DFT results

- Mg2Cd4SeTe5 [P3m1], I substituting for Te (site 1 of 5), 1 in 15: DFT-r2SCAN (remark: doubtful: the moment doesn't fit the electron count, so bands are partly filled on this k-mesh) net spin magnetic moment per cell 0.555 μB, largest atomic spin magnetic moment 0.040 μB
- tetragonal Mg₂MnAu₉ [No. 123], neutral interstitial N atom, 24-site supercell, all Δμ = 0 relative to the elemental phases: DFT-r2SCAN ΔE_f 2.52 eV
- Nb3Ge2 [P4/mbm]: DFT-r2SCAN electronic density of states near the Fermi level (within about 0.4 eV) 0.527 states/eV per atom
- hexagonal Hf₄GaSnN₂ [No. 187]: r2SCAN-L electronic density of states near the Fermi level (within about 0.2 eV) 0.394 states/eV per atom
- orthorhombic BaSr₄Ca [No. 38]: DFT-PBEsol electronic density of states near the Fermi level (within about 0.4 eV) 1.553 states/eV per atom, G_VRH 6.91 GPa, Young's modulus (Voigt–Reuss–Hill average) 17.42 GPa, ω_max(Γ) of the simulation cell 109.0 1/cm, formation energy referenced to the P6̄2m phases of Ba₅Ca and Sr₅Ca 3.003 meV/atom, ν (Hill average) 0.261
- monoclinic Hg₂InSe(010) surface [No. 12], 10.2 Å thin film: N12 ionization energy 4.23 eV
- IrCoNi4Al6 [I4mm], neutral Ni-on-Al antisite (next to 6 Al, 2 Co, 2 Ir and 4 Ni), 24-atom cell, from the pure elements: DFT-PBEsol ΔE_f 1.45 eV
- monoclinic MnPd₃Pt₂ [No. 5]: PBEsol+SOC (remark: not the ground state) net spin moment 0.76 Bohr magnetons per atom
- orthorhombic Cu₄Bi₄Hf₂O₈Se₃S [No. 38]: DFT-HSE06 computed bandgap 1.29 eV
- tetragonal La₅In₃(100) surface [No. 140], 12.7 Å thin film: PET-OMat-S (machine-learned potential) surface energy σ 0.81 J/m²
- tetragonal Al₇As₅Sb₂ [No. 119], Se dopant on a Sb site, substituted fraction x = 1/4: DFT-r2SCAN computed largest energy gap near the Fermi level 1.083 eV, computed occupied-unoccupied gap 0.000 eV
- tetragonal BaLaZr₂N₅ [No. 123]: WC electronic density of states near the Fermi level (within about 0.4 eV) 0.574 states/eV per atom
- LiTl2TiCl6, (10-10) film, about 12 Å thick (on the ordered crystal's own axes): DFT-HSE06 (remark: doubtful) computed bandgap 2.58 eV
- Pb2SeTe [R3m]: HSEsol computed E_g (direct) 1.734 eV [measured: PbSe0.5Te0.5 (alloy, Fm-3m): band gap = 0.3 eV (300 K, optical gap)]
- SrZnRhSn2 [P4/nmm]: DFT-r2SCAN (remark: doubtful) electronic density of states near the Fermi level (within about 0.2 eV) 0.442 states/eV per atom
- tetragonal Pb₄SnTe₅(110) surface [No. 139], 9.6 Å thin film: r2SCAN+rVV10 surface energy σ 0.37 J/m²
- orthorhombic TaNiP(010) surface [No. 62], 5.3 Å thin film: HISS+SOC workfunction 4.61 eV
- tetragonal LaPd₂O₄ [No. 88], neutral La vacancy, periodic cell with 28 atoms: TM electronic density of states near the Fermi level (within about 0.4 eV) 0.734 states/eV per atom
- rhombohedral Cs₄RbCuSb₂ [No. 166]: DFT-r2SCAN ΔE_f -0.47 eV atom⁻¹
- orthorhombic Co₅Ni₆Cu [No. 65], Fe dopant on a Co site (site 2 of 3), substituted fraction x = 1/15: DFT-r2SCAN electronic density of states near the Fermi level (within about 0.4 eV) 0.808 states/eV per atom, spin polarisation of the electronic states near the Fermi level -67.69 %, net spin magnetic moment per cell 41.41 μB, largest atomic spin magnetic moment 3.051 μB
- monoclinic CsClF₂ [No. 12]: DFT-HSE06 ΔE_f -1.71 eV atom⁻¹
- Cd3Zn2Te5 [I-4m2], neutral Zn-on-Te antisite (site 3 of 3), 30-atom cell, from the pure elements: DFT-r2SCAN ΔE_f 3.37 eV
- tetragonal TiNbSe [No. 129]: MS-B86bl electronic density of states near the Fermi level (within about 0.2 eV) 0.593 states/eV per atom
- orthorhombic Pb₄CdS₅(100) surface [No. 71], 4.1 Å thin film: DFT-PBEsol (remark: doubtful: the cells may differ in a second way, such as a distortion that only some of them made, so their differences needn't come from the stated change) surface energy σ 0.26 J/m²